{"formula": "Hf3TaN4", "sg": "Pmm2", "case": "+1.5% uniaxial strain along [100]", "xc": "TASK", "calculated VBM–CBM gap [eV]": 0.00}
{"formula": "Co2P2O7", "sg": "C2/m", "xc": "r2SCANh", "calculated VBM–CBM gap [eV]": 3.35}
{"formula": "SrGe2Cl6", "sg": "C2/m", "xc": "DD-r2SCANH", "calculated VBM–CBM gap [eV]": 4.79}
{"formula": "NiTi", "sg": "P21/m", "case": "uniaxially strained by +2% along [100]", "measured": "unstrained NiTi (martensite, P21/m): band gap 0 eV (metallic, no gap)", "xc": "LDA", "calculated VBM–CBM gap [eV]": 0.00}
{"formula": "CrGeN2", "sg": "P63/mmc", "xc": "r²SCAN", "calculated VBM–CBM gap [eV]": 0.00}
{"formula": "perovskite LaLuO3", "case": "uniaxially strained by +1% along [100]", "measured": "LaLuO3 (Pnma): optical gap 5.6 eV (at an unstated temperature, on a single crystal)", "xc": "HSEsol", "calculated VBM–CBM gap [eV]": 6.22}
{"formula": "HfTiAu2", "sg": "P4mm", "xc": "optPBE-vdW", "calculated VBM–CBM gap [eV]": 0.00}
{"formula": "HgTl2SnI4", "sg": "C2/m", "xc": "RS-DDH", "calculated VBM–CBM gap [eV]": 2.22}